Within SevenNet-0 (machine-learned potential), CsBeF3 (P212121, no. 19) is found to have a volume per atom of 19.8 Å³ per atom. Experiment gives CsBeF3 (Pnma) a volume of 18.54 Å³/atom (diffraction).
Within r2SCAN+D3(BJ)-ATM, a germanium substitutional on indium (next to 3 P and 1 Sb) in In4P2AsSb (P3m1, no. 156) (on 1 of 16 sublattice sites) (remark: doubtful: the moment doesn't fit the electron count, so bands are partly filled on this k-mesh) is found to have a total magnetization of the cell of 0.667 μ_B and a maximum local spin moment of 0.099 μ_B.
Within vdW-DF3-opt1, Ru5Sn7 (I4mm, no. 107) (remark: doubtful: the average over energy may be far from the value at the Fermi level itself, and can even change the other way) is found to have a density of electronic states g(E) within roughly 0.4 eV on either side of the Fermi level of 0.718 states/eV per atom.
Within vdW-DF-C09, a (110)-oriented ScHfIrPd surface (F-43m, no. 216) (11.5 Å thick film) is found to have a density of electronic states g(E) within roughly 0.2 eV on either side of the Fermi level of 0.609 states/eV per atom.